DFT results

Calculations on LuNbO4 (lutetium niobate) (I4_1/amd, no. 141) with MACE-MPA-0 (machine-learned potential) yield a V/N of 14.4 Å^3/atom.

With r2SCAN, we obtain for La2RuMnO6 (lanthanum ruthenium manganese oxide) (Fm-3m, no. 225) a V/N of 12.0 Å^3/atom.

Calculations on Mg4SSe2Te (Pm, no. 6) with PET-OMat-S+D3(BJ) (machine-learned potential) yield a V/N of 26.4 Å^3/atom.

With PBE, we obtain for Ba4CdO5 (I4/mmm) a V/N of 20.8 Å^3/atom.

Calculations on TaVTe8 (P422) (+2.4% biaxial strain in the (110) plane) with PBE yield a V/N of 31.0 Å^3/atom.

With PBE, we obtain for Y2GaCd2As (Amm2) a V/N of 22.9 Å^3/atom.

Calculations on BaY2CoO5 (barium yttrium cobalt oxide) (Immm, no. 71) with SevenNet-0 (machine-learned potential) yield a V/N of 14.2 Å^3/atom. Experiment gives BaY2CoO5 (Pnma) a volume of 13.78 Å³/atom (diffraction).

With EAM (force field), we obtain for the Co-Au-Ag compound CoAu2Ag (C2/m, no. 12) a V/N of 15.5 Å^3/atom.

With PBEsol, we obtain for Li2AgCl3 (lithium silver chloride) (Immm, no. 71) a V/N of 17.9 Å^3/atom.

With r2SCAN, we obtain for CdZnTe2 (P3m1) a V/N of 31.8 Å^3/atom.

With LDA, we obtain for CdCl2 (cadmium chloride) (P-3m1, no. 164) a V/N of 22.9 Å^3/atom. Experimentally, CdCl2 (R-3m) has a volume of 24.94 Å³/atom (diffraction).

Calculations on the La-Pd-Cd-Cu compound LaPdCdCu (F-43m, no. 216) with PBEsol yield a V/N of 20.1 Å^3/atom.

Calculations on SnSe2O6 (Pa-3, no. 205) with PET-MAD-S 1.6 (machine-learned potential) yield a V/N of 15.4 Å^3/atom.

Calculations on BaCO3 (R3m) with PBE yield a V/N of 15.9 Å^3/atom. In the lab, BaCO3 (Pnma) shows a volume of 15.19 Å³/atom (diffraction).

With WC, we obtain for PtAg3 (Pm-3m) a V/N of 16.2 Å^3/atom.

Calculations on Ta2Si2CGe3 (Cmm2, no. 35) with PBE yield a V/N of 16.6 Å^3/atom.

Calculations on the Ag-Cu-Sn compound Ag5CuSn2 (Pm, no. 6) (-3% strain applied along the [100] axis) with PBE yield a V/N of 18.6 Å^3/atom.

Calculations on MnNi (R-3m) with rVV10 (remark: not the ground state; doubtful) yield a V/N of 10.9 Å^3/atom. When MnNi (P4/mmm) is measured, the volume is 11.89 Å³/atom (diffraction).

With PBE, we obtain for Sr2ZrRuO6 (strontium zirconium ruthenium oxide) (I4/m, no. 87) a V/N of 13.3 Å^3/atom.

Calculations on TiSnO4 (titanium tin oxide) (Cmmm, no. 65) with PBE yield a V/N of 11.6 Å^3/atom.

Calculations on Fe2CoPt5Ni2 (P4mm) (-1% biaxial strain in the (100) plane) with EAM (force field) yield a V/N of 12.6 Å^3/atom.

Calculations on Heusler Ga2RhLi with LDA yield a V/N of 13.2 Å^3/atom. When it is measured, the volume is 13.55 Å³/atom (diffraction).

Calculations on GeSiCSn (Pmm2, no. 25) with PBE yield a V/N of 18.5 Å^3/atom.

With PBEsol, we obtain for ScTaB2 (scandium tantalum boride) (Pmn2_1, no. 31) (+1.5% biaxial strain parallel to (010)) a V/N of 12.1 Å^3/atom.